First-principles data

GGA-PBE predicts that cuprite (red copper oxide) (remark: without LO-TO splitting) has a highest phonon wavenumber at q = 0 (without LO–TO splitting) of 615 cm⁻¹. Experimentally, it has a highest zone-centre phonon of 605 cm⁻¹ (cuprite, single crystal, infrared reflectance with Kramers-Kronig transformation). MACE-MPA-0 (machine-learned potential) gives VHfN$_{2}$ in No. 156 (remark: without LO-TO splitting) a highest phonon wavenumber at q = 0 (without LO–TO splitting) of 511 cm⁻¹. PET-OMAD-S+D3(BJ) (machine-learned potential) gives Al$_{2}$AsSb in No. 156 (-1% uniaxial strain along [1-100]) (remark: without LO-TO splitting) a highest phonon wavenumber at q = 0 (without LO–TO splitting) of 365 cm⁻¹. GGA-PBE predicts that HgCdS$_{2}$ in No. 123 (remark: without LO-TO splitting) has a highest phonon wavenumber at q = 0 (without LO–TO splitting) of 237 cm⁻¹.